Calculated properties

We ran BLYP on CdPbSSe (R3m, No. 160) (remark: without LO-TO splitting) and found that its ω_max(Γ) is 274 cm⁻¹.

We ran PBE+D3(BJ) on STeW (R3m, No. 160) and found that its mass per unit volume is 9.244 g/cm³, its average distance from each atom to its closest neighbor is 2.523 Å, its unit-cell parameter a is 3.327 Å, its unit cell dimension c is 19.31 Å and its average distance from the W site to its 6 nearest neighbors is 2.571 Å.

When O6Pb2RuZr (Fm-3m, No. 225) (lattice parameters set to Ba2ZrRuO6 values) is calculated with DFT-PBEsol, the average distance from each atom to its closest neighbor is 2.171 Å and the average distance from the Pb site to its 12 nearest neighbors is 2.879 Å.

When FeCo6Pt (P4/mmm) (+0.75% biaxial strain in the (110) plane) is calculated with DFT-PBEsol, the N(E) within ~0.2 eV of EF is 1.155 states/eV per atom, the degree of spin polarisation around EF is -65.15 %, the maximum spin magnetic moment on a single atom is 2.560 μ_B, the strain-induced change in total energy is 1.653 meV per atom and the average of the two in-plane principal stresses (tension taken as positive) is 3.350 GPa.

When Ca2N2Zn (I4/mmm, No. 139) (biaxial ε∥ = +2.4%, (001) plane) is calculated with DFT-PBE, the direction-averaged hole mass mh (harmonic mean) is 0.803 m_0, the strain-induced change in total energy is 8.066 meV per atom and the average of the two in-plane principal stresses (tension taken as positive) is 3.372 GPa.

We ran SevenNet-0 (machine-learned potential) on Ba2ZrRuO6 (Fm-3m) and found that its volume per atom is 14.3 Å³ per atom.

When ordered Al0.25Ga0.75P (P-43m, No. 215) is calculated with DFT-PBEsol, the theoretical band gap is 1.48 eV.

We ran optB88-vdW on O2Ti (P6222, No. 180) (biaxial ε∥ = -2%, (10-10) plane) and found that its volume per atom is 19.7 Å³ per atom. When unstrained O2Ti (P42/mnm) is measured, the volume is 10.39 Å³/atom (300 K, diffraction).

When Ge7SeTe6 (R3, No. 146) (biaxial ε∥ = -2.4%, (0001) plane) is calculated with HSE06@PBE, the theoretical Eg^dir is 0.912 eV.

We ran SevenNet-0 (machine-learned potential) on HfN2Ru (P-3m1, No. 164) and found that its volume per atom is 11.9 Å³ per atom.

We ran HSE06@PBE on B2NP (R3m, No. 160) (biaxial ε∥ = +2%, (0001) plane) and found that its theoretical band gap is 1.45 eV.

When Co7Fe2Ni (P3m1, No. 156) is calculated with MEAM (force field) (remark: without LO-TO splitting), the ω_max(Γ) is 297 cm⁻¹.